DFT results

[RPBE] Mn3FeNi12 in P4/mmm, +1.5% biaxial strain in the (001) plane: mean density of states in a window of roughly ±0.4 eV centred on EF = 0.874 states/eV per atom, spin polarization ratio near the Fermi energy = -3.28 %, highest spin moment of any atom = 3.207 μ_B
[GGA-PBE] h-ScN in P6_3/mmc, No. 194: V/N = 13.5 Å³ per atom; vs expt.: ScN (Fm-3m): volume = 11.39 Å³/atom (diffraction)
[r²SCAN] ordered Cd0.5Hg0.5S in P3m1, No. 156, (10-10)-plane biaxial strain: +2.4% (remark: without LO-TO splitting): ω_max(Γ) = 281 cm-1
[PET-MAD-S 1.6 (machine-learned potential)] AlBNP in R3m: V/N = 11.3 Å³ per atom
[DFT-LDA] wurtzite Si0.5Ge0.5 in P6_3mc, No. 186, at 2 GPa: theoretical energy band gap = 0.29 eV; vs expt.: Si0.5Ge0.5 (alloy, amorphous): optical gap = 1.45 eV (film, hydrogenated a-Si,Ge:H, about 50 at.% Ge, glow discharge, Tauc plot)
[PET-OMAD-S (machine-learned potential)] GeSi3C3Sn in Cm, No. 8, (001)-plane biaxial strain: +1.5%: V/N = 14.2 Å³ per atom
[GGA-PBEsol] WAsBr in P-6m2, No. 187 (remark: doubtful: it includes the strain energy of another functional's geometry): energy relative to the ordered P63mc structure = 156.9 meV/atom
[r2SCAN+rVV10] ReSSe in P-3m1, No. 164, (0001)-plane biaxial strain: +3%: mean density of states in a window of roughly ±0.2 eV centred on EF = 1.061 states/eV per atom